DFT results

Ag3CdNiSe4 in P-43m, under uniaxial strain of -0.5% in the [001] direction
functional: PET-OMat-S (machine-learned potential)
average volume per atom: 25.3 Å³ per atom

Na2CoCrO4 in P-3m1
functional: DFT (PBEsol)
remark: doubtful
hole eff. mass (directional harmonic avg.): 6.668 m₀

ordered GaTe0.25Se0.625S0.125 in Pm
functional: MACE-MPA-0+D3(BJ) (machine-learned potential)
bulk modulus K: 34 GPa

InCo in Pm-3m
functional: PET-OMat-S (machine-learned potential)
bulk modulus K: 121 GPa

ordered Hg0.5Zn0.5Se in P3m1
functional: PW91
average volume per atom: 27.4 Å³ per atom

Sr2MgB2O6 in C2/m, -1.5% biaxial strain in the (010) plane
functional: DFT (PBE)
remark: doubtful
hole eff. mass (directional harmonic avg.): 2.198 m₀

Mg2GeSnO6 in R3
functional: SevenNet-0+D3(BJ) (machine-learned potential)
heat of formation: -2.24 eV per atom

CrHfCN in R3m
functional: SevenNet-l3i5 (machine-learned potential)
remark: not the ground state
lowest zone-centre optic mode frequency (negative when imaginary): 118.7 cm^-1

KCuVN2 in P-4m2
functional: DFT-LDA
N(E) within ~0.2 eV of EF: 0.468 states/eV per atom
spin polarization near EF: 2.77 %
max. atomic spin moment ms: 0.596 Bohr magnetons

KNaPbN2 in P-4m2, under uniaxial strain of +1.5% in the [110] direction
functional: DFT (PBE)
average volume per atom: 21.9 Å³ per atom

K2GaBO4 in F-43m
functional: DFT (PBEsol)
effective mass of electrons: 0.43 m₀

Hg2AsCl in R3m
functional: revPBE
remark: doubtful
Fermi velocity averaged over the Fermi surface: 3.103 10⁵ m/s

half-Heusler TiPtGe
functional: PET-OMat-S+D3(BJ) (machine-learned potential)
longitudinal wave velocity of the polycrystalline aggregate: 4.733 km/s
polycrystalline transverse sound velocity: 2.211 km/s
Debye temperature from elastic constants: 286.3 K

GaSbN2 in P3m1, at 0.5 GPa
functional: r2SCAN+D3(BJ)
average volume per atom: 15.8 Å³ per atom

TaV2N3 in I4/mmm
functional: DFT (PBEsol)
heat of formation: -1.15 eV per atom

SnBiSbS4, 2D sheet
functional: DFT-LDA
remark: doubtful: it includes the strain energy of another functional's geometry
heat of formation: -0.38 eV per atom

ordered Si0.25Ge0.75 in P-4m2, (001) biaxial strain, ε∥ = +3.6%, ε⊥ = 0
functional: DFT (PBE)
remark: without LO-TO splitting
highest optical phonon frequency at Γ: 353 cm^-1

rutile TiO2 in P42/mnm, -0.5% biaxial strain in the (001) plane
functional: Buckingham (force field)
energy relative to the unstrained structure: 0.726 meV/atom
mean in-plane stress (negative in compression): -2.313 GPa

ScMnBC in P4mm
functional: MACE-MPA-0 (machine-learned potential)
lowest zone-centre optic mode frequency (negative when imaginary): 102.4 cm^-1

cubic perovskite MgTiO3, at 8 GPa
functional: r2SCAN meta-GGA
lowest zone-centre optic mode frequency (negative when imaginary): -254.6 cm^-1

Ta2O5 in I4/mmm, at 2.5 GPa
functional: DFT (PBEsol)
computed minimum direct band gap: 1.619 eV
experimental value: Ta2O5 (Amm2) at ambient pressure: band gap 4.0 eV (powder, diffuse reflectance)

ordered TiSi0.5Ge0.5 in Pmmm, shear strain of +1.5% between the [010] and [001] directions
functional: r2SCAN meta-GGA
computed bandgap energy: 0.00 eV

Co3Cu3Sn2 in R-3m
functional: DFT (PBEsol)
N(E) within ~0.2 eV of EF: 1.074 states/eV per atom
spin polarization near EF: -62.03 %
max. atomic spin moment ms: 1.624 Bohr magnetons

MgGeO3 in I4/mcm
functional: DFT (PBE)
average volume per atom: 9.9 Å³ per atom
experimental value: MgGeO3 (C2/c): volume 10.88 Å³/atom (293 K, diffraction)